With DFT-r2SCAN, we obtain for B2 Sc1 Sn1 (P3m1) an atomic volume of 14.3 A^3/atom.
With r²SCAN+rVV10, we obtain for Br1 Ge1 N1 (Pca2₁) an atomic volume of 21.0 A^3/atom.
Calculations on LiPdBe (P4mm) with DFT-r2SCAN yield an atomic volume of 13.4 A^3/atom.
Calculations on La1 P1 Rh1 (P6₃/mmc) with DFT-r2SCAN yield an atomic volume of 20.7 A^3/atom.
Calculations on Ce1 Ni2 Sb2 (I4/mmm) with DFT-r2SCAN yield an atomic volume of 20.2 A^3/atom.
With DFT-r2SCAN, we obtain for Ag1 Au1 P2 Sr2 (Pmma) an atomic volume of 23.2 A^3/atom.
Calculations on C3 Mo2 W1 (P6̄2m) with DFT-r2SCAN yield an atomic volume of 10.4 A^3/atom.
Calculations on F6 Pb1 Pt1 (R3̄m) with r²SCAN+rVV10 yield an atomic volume of 13.3 A^3/atom.
Calculations on MnCuSb (P4/nmm) with DFT-PBE yield an atomic volume of 17.6 A^3/atom.
With DFT-r2SCAN, we obtain for Hf4 Ni5 Tm1 (Cmmm) an atomic volume of 16.3 A^3/atom.
Calculations on Be2(BO3)Cl (R-3c) with DFT-r2SCAN yield an atomic volume of 12.6 A^3/atom.
With DFT-r2SCAN, we obtain for Na1 Pd1 Pt1 (Imma) an atomic volume of 17.6 A^3/atom.
With DFT-PBE, we obtain for C2 Ca1 Mg1 Ni6 (Fm3̄m) an atomic volume of 11.7 A^3/atom.
With DFT-r2SCAN, we obtain for Ag3 Ba2 In3 Pd4 (Cmmm) an atomic volume of 22.6 A^3/atom.
Calculations on Al1 As3 Ge2 (R3m) with DFT-r2SCAN yield an atomic volume of 22.8 A^3/atom.
In the lab, Br5 Pb2 Rb1 (I4/mcm) shows a volume of 32.05 Å³/atom (diffraction). With r²SCAN+rVV10, we obtain for Br5 Pb2 Rb1 (I4/mcm) an atomic volume of 31.7 A^3/atom.
Calculations on Cs1 Cu3 S2 (C2/m) with r²SCAN+rVV10 yield an atomic volume of 19.2 A^3/atom.
Calculations on Co1 Fe7 (Im3̄m) with DFT-r2SCAN yield an atomic volume of 11.5 A^3/atom.
Calculations on Mn1 Pt6 Ru1 (Fm3̄m) with DFT-r2SCAN yield an atomic volume of 15.0 A^3/atom.
With r²SCAN+U, we obtain for Ba1 Mn2 O6 Pu1 (P4/mmm) an atomic volume of 11.9 A^3/atom.
With DFT-r2SCAN, we obtain for Cl3 Cu2 O4 Tc1 (C2) an atomic volume of 21.6 A^3/atom.
With r²SCAN+rVV10, we obtain for Cl9 Pd2 Rb5 (C2/m) an atomic volume of 28.8 A^3/atom.
Calculations on Be1 Ni1 Si2 Y1 (I4̄m2) with DFT-r2SCAN yield an atomic volume of 14.5 A^3/atom.
When Br1 Tl1 (Pm-3m) is measured, the volume is 31.52 Å³/atom (diffraction). With DFT-PBE, we obtain for Br1 Tl1 (P4/nmm) an atomic volume of 34.0 A^3/atom.
Calculations on CsNa2CuO2 (I4/mmm) with r²SCAN+rVV10 yield an atomic volume of 17.3 A^3/atom.
Calculations on B3 Cr4 Re2 (I4/mcm) with DFT-r2SCAN yield an atomic volume of 10.2 A^3/atom.
Calculations on Ca1 Eu1 P4 Th2 (R3̄m) with DFT-r2SCAN yield an atomic volume of 25.9 A^3/atom.
In experiments on Ni1 O3 Tl1 (P21/c), the volume is 10.66 Å³/atom (diffraction). Calculations on Ni1 O3 Tl1 (P2₁/c) with r²SCAN+U yield an atomic volume of 10.7 A^3/atom.
With DFT-r2SCAN, we obtain for Cu1 La2 O6 Ru1 (P2₁/c) an atomic volume of 12.6 A^3/atom.
With DFT-r2SCAN, we obtain for Mg4 Na3 Zn6 (P6/mmm) an atomic volume of 19.3 A^3/atom.
In experiments on TiMn2 (P63/mmc), the volume is 13.27 Å³/atom (diffraction). Calculations on TiMn₂ Laves phase (treated as non-magnetic) with DFT-r2SCAN yield an atomic volume of 12.4 A^3/atom.
Calculations on Mn1 O6 Sc2 V1 (R3) with DFT-r2SCAN yield an atomic volume of 11.0 A^3/atom.